First-principles data

Ba2N2At [P-1]; GGA-PBEsol; density of states within about 0.4 eV of the Fermi energy: 0.405 states/eV per atom
La2CdZnAs2O2 [P-4m2], neutral O interstitial, 32-atom cell, from the pure elements; GGA-PBEsol; E_form: -1.95 eV
Pt5Al3 [Pbam], substitutional As on the Al site (As_Al) (next to 2 Al and 10 Pt), 1 in 12; r²SCAN; density of states within about 0.4 eV of the Fermi energy: 0.313 states/eV per atom
Pd3Al [P4/mbm]; TM; ΔHf: -0.61 eV atom⁻¹
Mg2Ir3Sb [P-3m1]; r²SCAN+SOC (remark: doubtful: the average over energy may be far from the value at the Fermi level itself, and can even change the other way); density of states within about 0.2 eV of the Fermi energy: 0.428 states/eV per atom
Ca2CrTaO6 [C2/m], substitutional Ni on the Cr site (Ni_Cr), 1 in 4; HSE (remark: not the ground state; doubtful: it includes the strain energy of another functional's geometry); substitution energy E_sub: 4.09 eV
Ta2Nb4As3P3 [P1], substitutional Zr on the Nb site (Zr_Nb) (site 3 of 4), 1 in 16; r²SCAN; length of lattice vector a: 3.393 angstrom; length of lattice vector b: 3.398 angstrom; length of lattice vector c: 17.64 angstrom; ⟨d⟩ from the doped site to its 6 NNs: 2.650 angstrom; relative change in volume per atom: 0.625 %
ZrV2B2 [I4/mmm]; PET-OMat-S (machine-learned potential); stiffness matrix element C44: 150.0 GPa; Poisson's ratio from the Hill-averaged bulk and shear moduli: 0.255
Zn15In [P-6m2], substitutional Au on the Zn site (Au_Zn) (site 3 of 5), 1 in 45; GGA-PBEsol; substitution energy E_sub: -0.68 eV
Cs3Te2Se2 [P-1]; OFR2; density of states within about 0.2 eV of the Fermi energy: 0.206 states/eV per atom
barium zirconate (BaZrO3) [I4/mcm]; CHGNet 0.3.0 (machine-learned potential) (remark: doubtful); atomic volume: 15.4 Å3/atom; vs expt.: BaZrO3 (Pm-3m): volume 14.73 Å³/atom (diffraction)
YPt2GaSi [P4/nmm]; r²SCAN; atomic volume: 17.7 Å3/atom
Ta4Pt5Zn [P4/mmm]; HISS; computed energy gap: 0.00 eV
Al2BAs3 [Imm2], (010) surface, 5.7 Å film; optPBE-vdW; conduction band minimum below the vacuum level: 4.62 eV
CsCaHCl2 [P4/mmm]; GGA-PBEsol; K0: 27 GPa
BeZnTe2 [Pna2_1], (010) face, 4.1 Å film; HSE; conduction band minimum below the vacuum level: 2.78 eV
Zr2Ti3Ni2 [C2/m], (110) face, 14.3 Å film; DFT-LDA; work function φ: 3.52 eV
V8N [P4_2/mnm], (100) face, 8.6 Å film; GGA-PBEsol; work function φ: 4.75 eV
ZrTaC [C2/m]; HSE (remark: doubtful: it includes the strain energy of another functional's geometry); ΔHf: -0.71 eV atom⁻¹
CsRhSe2 [P-3m1], neutral Cs vacancy, 36-atom cell; DFT-LDA (remark: doubtful); cell spin magnetic moment: 0.000 μ_B; largest local spin magnetic moment μ_spin: 0.000 μ_B
MgRh3In2 [P-3m1]; GGA-PBEsol; density of states within about 0.2 eV of the Fermi energy: 0.244 states/eV per atom; polycrystalline shear modulus in the Voigt-Reuss-Hill approximation: 78.77 GPa; VRH Young's modulus: 203.5 GPa; stiffness matrix element C11: 278.7 GPa; stiffness matrix element C12: 110.6 GPa; stiffness matrix element C13: 96.81 GPa
Ir8Co [I4/mmm], (100) face, 4.0 Å film; PBEsol+DMFT; computed energy gap: 0.00 eV
SrAs2S4 [P1], neutral missing S atom (v_S) (site 3 of 4), 35-atom cell, from the pure elements; GGA-PBEsol; E_form: 0.61 eV
Pb4Se3Te [P4/mmm], (110) surface, 12.4 Å film; r²SCAN; IP: 4.59 eV
NiCu4Al2 [Cm], (010) surface, 7.1 Å film; r²SCAN; density of states within about 0.2 eV of the Fermi energy: 0.363 states/eV per atom
Pd12In3Sn [P4/mmm], Zn substituting for In (site 1 of 2), 1 in 6; SG4; density of states within about 0.4 eV of the Fermi energy: 0.744 states/eV per atom
Sn3SiO8 [P3]; rigid-ion Morse (force field); polycrystalline shear modulus in the Voigt-Reuss-Hill approximation: 7.46 GPa; VRH Young's modulus: 21.31 GPa; maximum zone-centre phonon frequency ω_max of the modelled cell: 992.1 cm-1; Poisson's ratio from the Hill-averaged bulk and shear moduli: 0.429
aluminum diboride (AlB2) [P6/mmm], (10-11) face, 18.3 Å film; HSE; computed energy gap: 0.00 eV
CsCo2Se2 [I4/mmm]; WC (remark: doubtful: the result may owe much to the strain of another method's geometry); spin polarisation in the vicinity of the Fermi level: -37.41 %; largest local spin magnetic moment μ_spin: 1.869 μ_B; vs expt.: ordered moment 0.772 μB (single crystal, for Co, 10 K, single-crystal neutron diffraction)
CaVGe3 [P6_3/mmc], (11-20) face, 6.1 Å film; HISS; density of states within about 0.2 eV of the Fermi energy: 0.473 states/eV per atom
Rb2NiAs2 [Cmcm], (100) surface, 6.8 Å film; HISS; IP: 2.56 eV
Sr4Te3 [R-3m]; r²SCAN; computed energy gap: 0.00 eV